Simulation summary

Formula, Space group, System, lab value, Functional, Remark, Result
tetragonal PTO, "P4mm, #99", -, "volume = 12.62 Å³/atom (298 K, diffraction)", PBE, -, atomic volume 14.1 Å³ per atom
TiPtSi, Pnma, -2% biaxial strain in the (010) plane, -, PBEsol, -, lowest zone-center optical phonon frequency (negative if imaginary) 78.14 cm^-1
Nb₂BiSbS₄, "P3̄m1, #164", "biaxially strained by +1% in the (0001) plane, cell otherwise fixed", -, LDA, -, computed E_gap 0.00 eV
NiMnO₂, "P3m1, #156", -, -, AM05, doubtful: it includes the strain energy of another functional's geometry, formation enthalpy -0.80 eV atom⁻¹